According to r2SCAN meta-GGA, tetragonal AlTl8 (I4/mmm) (on the lattice of In8Al) has a bulk modulus of 63 GPa.
According to r2SCAN meta-GGA, trigonal Al3Cu3Ir2 (P3m1) (+1% biaxial strain in the (0001) plane) has a lattice constant a of 4.205 Å, a lattice constant c of 7.588 Å, a density of 9.376 g/cm³, a mean distance to the nearest neighbour of 2.472 Å, a shortest distance from Ir to its first shell of neighbours of 2.428 Å and a longest distance from Ir to its first shell of neighbours of 2.775 Å.
At the MACE-MPA-0 (machine-learned potential) level, Hg4SSe3 (C2/m) shows a lowest optical phonon at the zone centre (negative if imaginary) of -90.74 cm⁻¹.
According to SevenNet-l3i5+D3(BJ) (machine-learned potential), Sb4Te3 (R-3m) (-0.75% biaxial strain in the (0001) plane) has a volume of 31 Å³ per atom. Measurements on unstrained Sb4Te3 (R-3m) find a volume of 31.50 Å³/atom (293 K, diffraction).
According to DFT (PBEsol), FeIr4Zn2Sn (P4/mmm) has an elastic constant C44 of 127.2 GPa, a Poisson's ratio (Hill average) of 0.331, a longitudinal speed of sound in a polycrystal of 4.798 km/s, a transverse speed of sound in a polycrystal of 2.413 km/s and an elastic Debye temperature of 333.0 K.
According to PBEsol+DMFT, CoIn (Pm-3m) has a largest lasting moment of a d shell in the paramagnet of 0.390 μB, a largest instantaneous moment of a d shell of 1.420 μB and a mass enhancement of the quasiparticles of 1.880.
At the SCAN+rVV10 level, trigonal Al6As7In2Sb (P3m1) shows a calculated band gap of 0.0 eV.
According to vdW-DF, trigonal Li2PtY3 (P-3m1) has a volume of 23 Å³ per atom.
At the DFT (PBEsol) level, orthorhombic Ag6AsAu2 (Immm) (remark: without LO-TO splitting) shows a highest zone-center phonon frequency of 155 cm⁻¹.
According to HSE06 hybrid DFT, tetragonal CuF2LiPb2S2 (P-4m2) (remark: doubtful) has a hole mass (harmonic mean over directions) of 1.831 m_e.
According to DFT (PBEsol), rhombohedral Y2Zn17 (R-3m) (+2.4% biaxial strain in the (0001) plane) (remark: doubtful) has an extinction coefficient at 589 nm of 4.793.
At the LAK level, rhombohedral BiO3V (R3c) (on the lattice of BiNiO3) shows a density of states within about 0.2 eV of the Fermi level of 0.570 states/eV per atom, a spin polarisation near the Fermi level of 100 % and a largest spin moment on one atom of 1.831 μB.
At the WC level, orthorhombic Hg2S2SeZn (Cmc21) (remark: doubtful: the gap is so narrow that the bands may be crossed or inverted) shows a calculated band gap of 0.1 eV.
According to MGGAC, Pr2O2S (P-3m1) (+1.5% biaxial strain in the (11-20) plane) has a calculated band gap of 1.0 eV.
According to HSE06+D3, C16H24Cl2N2O4 (P-1) (+1% biaxial strain in the (001) plane) has a lattice constant a of 5.255 Å, a lattice constant b of 8.818 Å, a lattice constant c of 10.20 Å, a density of 1.494 g/cm³, a mean distance to the nearest neighbour of 1.150 Å and a shortest distance from O to its first shell of neighbours of 1.241 Å. Measurements on C16H24Cl2N2O4 (P-1) find a = 5.124, b = 8.706, c = 10.451 Å (on the paper's own axes).
According to HSE06 hybrid DFT, Ti2Ir4Ni2B (I4/mmm) has a formation energy of -0.7 eV per atom.
At the DFT (PBEsol) level, monoclinic Co2Rh2Ru3 (C2/m) shows a calculated band gap of 0.0 eV.
According to r2SCAN meta-GGA, orthorhombic Al6ScY2Zn6 (Fmmm) (+2.4% uniaxial strain along [001]) has a volume of 18 Å³ per atom.
According to r2SCAN meta-GGA, orthorhombic Ag3Se4Te (Cmmm) (-1% uniaxial strain along [001]) has a longest distance from Te to its first shell of neighbours of 2.809 Å.
At the MS2 level, an atomically thin sheet of GeSeTe (-0.5% biaxial strain in its plane) shows a density of states within about 0.2 eV of the Fermi level of 0.514 states/eV per atom, an energy relative to the unstrained cell of 0.990 meV/atom and a mean in-plane stress, positive in tension of -0.415 N/m.
At the r2SCAN meta-GGA level, orthorhombic B4Cr3 (Immm) shows a volume of 8 Å³ per atom. Experiment gives it a volume of 8.20 Å³/atom (diffraction).
According to r2SCAN meta-GGA, tetragonal Co2FeNb (P4/mmm) (remark: not the ground state; doubtful: it relaxed to a cell whose proportions differ from the given one's by over 8%) has a bulk modulus of 187 GPa.
At the MACE-MPA-0 (machine-learned potential) level, rhombohedral Al3O7Sb (R3m) shows a formation energy of -2.5 eV per atom.
At the PBEsol+D3(BJ) level, montroydite (HgO) (-0.75% uniaxial strain along [100]) (remark: doubtful: it relaxed to a cell whose proportions differ from the given one's by over 8%) shows a volume of 14 Å³ per atom. Experiment gives unstrained HgO (Pnma) a volume of 16.07 Å³/atom (diffraction).
According to HSE06+D3, CO2-III has a lattice constant c of 6.562 Å, a density of 1.605 g/cm³, a mean distance to the nearest neighbour of 1.162 Å, a shortest distance from C to its first shell of neighbours of 1.162 Å and a longest distance from C to its first shell of neighbours of 1.162 Å. Measurements on CO2 (cubic, Pa-3) find a density of 1.56 g/cm³ (194 K).
At the SevenNet-0+D3(BJ) (machine-learned potential) level, trigonal Ge2In3O14Sr3Ta (P321) shows a lowest optical phonon at the zone centre (negative if imaginary) of -67.40 cm⁻¹.
At the SCAN level, tetragonal O4PtSn (I41md) (remark: doubtful: it includes the strain energy of another functional's geometry) shows a formation energy of -1.3 eV per atom.
According to r2SCAN meta-GGA, cubic SnTi3 (Pm-3m) (-2.4% biaxial strain in the (110) plane) has a calculated band gap of 0.0 eV.
At the DFT (PBEsol) level, orthorhombic MnReTa4TiW (Pmm2) shows a formation energy of -0.2 eV per atom.
At the DFT (PBEsol) level, orthorhombic InNi2Sm2 (Cmmm) shows a volume of 21 Å³ per atom.
According to rSCAN, hexagonal B2Ta has a density of states within about 0.2 eV of the Fermi level of 0.323 states/eV per atom and a mean Fermi velocity of 9.022 10⁵ m/s.
At the r2SCAN+D3(BJ) level, 1T-TaS2 (P-3m1) (+1% uniaxial strain along [11-20]) shows a density of states within about 0.2 eV of the Fermi level of 0.516 states/eV per atom, a mean Fermi velocity of 5.248 10⁵ m/s, an energy relative to the unstrained cell of 0.904 meV/atom and a uniaxial stress, positive in tension of 1.524 GPa.